DFT results

## delta-WN (space group P-6m2), (0001) plane strained biaxially by +2%
PET-MAD-S 1.6 (machine-learned potential) results
volume: 10.4 Å³ per atom
experiment: unstrained WN (P-6m2): volume = 10.23 Å³/atom (diffraction)

## Li3SrInTe4 (space group P-43m)
SevenNet-0+D3(BJ) (machine-learned potential) results
remark: without LO-TO splitting
highest zone-center phonon: 330 cm⁻¹

## NaMnAs (space group P4/nmm), +2.4% biaxial strain in the (110) plane
DFT-LDA results
remark: doubtful: the gap is so narrow that the bands may be inverted
hole mass (harmonic mean over directions): 0.343 m_e

## Co3Ir3MoTa (space group Amm2), (010) plane strained biaxially by -0.75%
MACE-MPA-0 (machine-learned potential) results
energy relative to the unstrained cell: 2.499 meV/atom
mean in-plane stress, positive in tension: -3.976 GPa

## YSc2N3 (space group I4/mmm)
rev-vdW-DF2 results
lowest optical phonon at the zone centre (negative if imaginary): 70.85 cm⁻¹

## PbCdCs2Br6 (space group P4/mmm), (100) plane strained biaxially by +3%
r2SCAN meta-GGA results
energy relative to the unstrained cell: 10.35 meV/atom
mean in-plane stress, positive in tension: 1.413 GPa

## Sn2ZnCaLi4 (space group R-3m)
MACE-MPA-0 (machine-learned potential) results
remark: without LO-TO splitting
highest zone-center phonon: 337 cm⁻¹

## Zn4Pb4S7Se (space group Cm)
DFT (PBEsol) results
hole mass (harmonic mean over directions): 0.684 m_e